Simulation summary

| formula | space group | system | theory | remark | result | lab value |
|---|---|---|---|---|---|---|
| Y3AlHf2N4 | No. 8 | - | r²SCAN+D3(BJ) | - | E_f -1.42 eV per atom | - |
| B4PAsSb2 | No. 25 | under 12 GPa | HSE06 | - | calculated band-gap energy 0.77 eV | - |
| V2Ni | No. 69 | - | HISS | without LO-TO splitting | ω_max(Γ) 325 cm-1 | - |
| ordered Mg0.25Cd0.75At2 | No. 121 | - | PET-MAD-S 1.6+D3(BJ) (machine-learned potential) | - | K0 14 GPa | - |
| Ce2N2Se | No. 164 | -1% equibiaxial strain in (0001) | HSE06 | - | lattice constant a 3.861 angstrom; unit-cell edge length c 6.969 angstrom; D_calc 7.145 g/cm³; average distance from each atom to its closest neighbor 2.425 angstrom; d_min(N–first shell) 2.270 angstrom; longest N bond length in the first coordination shell 2.294 angstrom | unstrained Ce2N2Se (P-3m1): c = 7.048 Å (single crystal, single-crystal X-ray diffraction) |
| ScGaB2N4 | No. 65 | - | revTPSS | - | electronic DOS in a window of about ±0.2 eV centered on the Fermi energy 0.165 states/eV per atom | - |
| In2AsBi | I-42d | - | PBEsol | - | lowest Γ-point phonon frequency excluding acoustic modes (imaginary reported as negative) 28.72 cm-1 | - |
| GaAlTe2Se | No. 9 | - | r²SCANh+SOC | - | volume per atom 30.3 Å³ per atom | - |
| TaTiSi4 | No. 22 | - | PBEsol | - | volume per atom 14.0 Å³ per atom | - |
| MgCdSeS | No. 9 | - | r²SCAN+D4 | - | total (electronic + ionic) dielectric constant 7.8 | - |
| AgPt | P4/nmm | 4 + 4 superlattice | MS-B86bl | - | volume per atom 15.9 Å³ per atom | - |
| K2LiBi | Cmcm | - | r²SCAN | - | CBM effective mass 0.14 m0 | - |